Pt2NiCu3 (space group C2/m), Fe substitutional on Pt, site fraction 1/12
functional: SevenNet-l3i5 (machine-learned potential)
substitution energy: 0.46 eV

NaCuCdS2 (space group P3m1), Al substituting for Cd, 1 in 9
functional: r2SCAN meta-GGA
remark: doubtful
substitution energy: 0.24 eV

TaRhCoZn(100) surface (space group I-4m2), 4.0-Å-thick slab
functional: r2SCAN meta-GGA
density of states within about 0.2 eV of the Fermi energy: 0.735 states/eV per atom

Sc4GeS3(100) surface (space group I4/mmm), 7.8-Å-thick slab
functional: HSE06 hybrid DFT
remark: doubtful
density of states within about 0.2 eV of the Fermi energy: 0.273 states/eV per atom

FeSi2 (space group P4/mmm), Ru substitutional on Fe, site fraction 1/8
functional: r2SCAN+rVV10
density of states within about 0.4 eV of the Fermi energy: 0.381 states/eV per atom

PtZn3(100) surface (space group I4/mmm), 5.7-Å-thick slab
functional: r2SCAN meta-GGA
specific surface energy: 1.34 J m-2

NbW2MoS8 (space group Pmm2)
functional: r2SCAN+D3(BJ)
density of states within about 0.4 eV of the Fermi energy: 0.271 states/eV per atom

Mg14YMn (space group P-6m2), Pb substituting for Mg (next to 12 Mg), 1 in 42
functional: WC
density of states within about 0.4 eV of the Fermi energy: 0.559 states/eV per atom
DOS spin polarization near EF: -16.15 %
total spin moment per cell: 12.68 μ_B
largest single-site spin moment (m_max): 4.092 μ_B

Ca2Zn4AlGe3 (space group P-4m2), Ag substitutional on Zn (site 3 of 3), site fraction 1/16
functional: r2SCAN meta-GGA
substitution energy: 0.11 eV

TlHBr2(100) surface (space group I4/mcm), 14.7-Å-thick slab
functional: GGA-PBEsol
computed electronic band gap: 2.35 eV

tetragonal GeP
functional: r2SCAN+D3(BJ)
computed electronic band gap: 0.00 eV
expt.: GeP (C2/m): band gap = 0.9 eV

Mg4Pt3(0001) surface (space group R-3m), 14.1-Å-thick slab
functional: r2SCAN+SOC
specific surface energy: 0.99 J m-2

La2Pd2Sn (space group P4/mbm), (100) surface, 11.7 Å film
functional: r2SCAN+SOC
specific surface energy: 1.18 J m-2

TeAsCl (space group P3m1), 2D sheet, 2-layer-thick film
functional: DFT-LDA
remark: doubtful
electron affinity (EA): 3.75 eV

Al3P2Sb (space group Imm2)
functional: GGA-PBEsol
computed Eg^dir: 0.614 eV

Sr2CuFeO3S (space group P4/nmm)
functional: r2SCAN meta-GGA
a-axis length: 3.900 angstrom
unit-cell edge length c: 15.61 angstrom
mass per unit volume: 5.240 g cm⁻³
average nearest-neighbour interatomic distance: 2.194 angstrom
minimum interatomic distance: 1.896 angstrom
expt.: a = 3.902, c = 15.644 Å (300 K, synchrotron powder X-ray diffraction)

ZrNbW4 (space group F-43m)
functional: DFT-LDA
density of states within about 0.4 eV of the Fermi energy: 0.641 states/eV per atom

W2S2SeTe (space group Cm), 2D sheet, 1L
functional: N12-SX
computed electronic band gap: 2.06 eV

Ru2Ir2CuAl3(11-20) surface (space group R-3m), 6.3-Å-thick slab
functional: r2SCAN meta-GGA
average nearest-neighbour interatomic distance: 2.529 angstrom
height difference between the highest and lowest nuclei in the film: 4.373 angstrom
minimum interatomic distance: 2.489 angstrom

In2Te3(0001) surface (space group R-3c), 6.7-Å-thick slab
functional: PET-OMAD-S (machine-learned potential)
specific surface energy: 0.12 J m-2

FrNa2Li2CuP2 (space group C2/m)
functional: HSE06 hybrid DFT
E_f: -0.42 eV per atom

In3Al2P4As(010) surface (space group Imm2), 8.1-Å-thick slab
functional: PET-MAD-S 1.6 (machine-learned potential)
specific surface energy: 0.77 J m-2

TiPt4Se5Te5 (space group P3m1)
functional: HSEsol
largest single-site spin moment (m_max): 0.023 μ_B

ScCoGe, (10-10)-oriented slab, film thickness ~11 Å, plane indexed on the ordered lattice
functional: r2SCAN meta-GGA
computed electronic band gap: 0.00 eV